First-principles data

Within r²SCAN+rVV10, the (21̄1̄6) CdSnI₆ surface in R3, rhombohedral is found to have a surface energy of 0.22 J/m².
CoNi₂Ga₂Ge in Cmmm, orthorhombic was studied in r2SCAN, where its shear modulus equals 90 GPa and its Young's modulus equals 226 GPa.
GaSiCN in R3m, rhombohedral was studied in r²SCANh, where its volume equals 10.7 Å³ per atom.
Hf₃NiGe₃ in C2/m, monoclinic was studied in r2SCAN, where its plasma energy in r2SCAN equals 2.44 eV, its resistivity at 300 K of a square wire 8 nm wide in r2SCAN equals 92.9 μΩ cm, its phonon-limited resistivity at 77 K by Ziman's formula in r2SCAN equals 13.01 μΩ cm, its Drude lifetime of the electrons at 300 K equals 10.8 fs, its rise of the phonon-limited resistivity with temperature at 300 K in r2SCAN equals 0.357 % per K and its ratio of the highest to the lowest resistivity by direction in r2SCAN equals 1.53.
the (101) CrNi surface in P4/mmm, tetragonal was studied in r2SCAN, where its surface energy equals 2.36 J/m².
Within r2SCAN, AlGe₂P in R3m, rhombohedral is found to have a formation energy of -0.28 eV per atom.
the (110) Rb₄Ga₄Ge₁₉ surface in P4̄3n, cubic was studied in r2SCAN, where its surface energy equals 0.91 J/m².
The (111) surface of Hf4NiPt3 in Pmm2 (no spin) was studied in r2SCAN, where its surface energy equals 1.74 J/m².
Within HSE06 with spin-orbit coupling where it matters, over all directions, BaMgCdAs₂ in P4/nmm, tetragonal (carriers: both) is found to have a mean electron effective mass of 0.33 electron masses.
Nd₂NiRh₃Ge₄ in P4̄m2, tetragonal was studied in r2SCAN, where its volume equals 17.8 Å³ per atom.
Within r2SCAN, CaScZnGaAs₂O₂ in R3m, rhombohedral is found to have a shear modulus of 32 GPa and a Young's modulus of 83 GPa.
the (001) ZnCo₂Se₄ surface in C2/m, monoclinic (no spin) was studied in r²SCAN+rVV10, where its surface energy equals 0.53 J/m².
KBaInTe₂ in R3m, rhombohedral was studied in r2SCAN, where its shear modulus equals 7 GPa and its Young's modulus equals 18 GPa.
the (100) Ga₂Ti₂O₇ surface in C2/m, monoclinic was studied in r2SCAN, where its surface energy equals 0.75 J/m².
Ti5Si2P2 in Cmce was studied in PBEsol, where its shear modulus equals 74 GPa and its Young's modulus equals 193 GPa.
In the lab, TlAlO2 (R-3m) shows a volume of 14.90 Å³/atom (diffraction). TlAlO2 in Ima2 was studied in r²SCAN+rVV10, where its volume equals 14.8 Å³ per atom.
nickel phosphorus triselenide (NiPSe₃) in C2/m, monoclinic was studied in r²SCAN+rVV10, where its largest atomic moment equals 1.32 μB, its magnetisation equals 0.00 T and its lead of parallel spins over the best other order equals -63 meV per magnetic atom.
Within r2SCAN, BaSrBiZnO6 in F-43m (remark: the magnetic order is undecided) is found to have a largest atomic moment of 0.10 μB, a magnetisation of 0.05 T and a size of the spin polarisation at Fermi level of 43 %.
half-Heusler LiCaP was studied in r2SCAN, where its bulk modulus equals 44 GPa.
Within PBEsol, VBO₄ in I4̄, tetragonal (remark: without LO-TO splitting) is found to have a highest zone-center phonon frequency of 1080 cm⁻¹.
Within r2SCAN, Ba₂OsH₆ in Fm3̄m, cubic is found to have a shear modulus of 22 GPa and a Young's modulus of 56 GPa.
Pd3SeS2 in P42/mmc was studied in r²SCAN+rVV10, where its density equals 6.55 g/cm³, its energy above competing phases equals 45 meV/atom, its cohesive energy equals 4.09 eV/atom and its states at Fermi level equals 0.13 per eV per atom.
CuMoO4 in P21/c was studied in r²SCAN+U, where its density equals 4.35 g/cm³ and its energy above competing phases equals 26 meV/atom.
Zn2Ga4O7F in R3m was studied in r2SCAN, where its width of the clear window above the lowest plasmon equals 4.07 eV, its width of the hyperbolic range of photon energy equals 0.00 eV, its chroma C* equals 34, its lightness L* equals 12, its redness a* equals 32 and its yellowness b* equals -13.